Computed values

1. MoWCSi (space group #156): PET-MAD-S 1.6 (machine-learned potential) cell volume per atom 12 A^3/atom
2. RuMoWTa (space group #216): r²SCAN cell volume per atom 16 A^3/atom
3. MgO (space group Fm-3m), -2.4% biaxial strain in the (111) plane: GGA-PBEsol cell volume per atom 9 A^3/atom [expt.: unstrained MgO (Fm-3m): volume 9.35 Å³/atom (300 K, diffraction)]
4. SnPb2S2Se (space group I4/mmm): GGA-PBEsol cell volume per atom 26 A^3/atom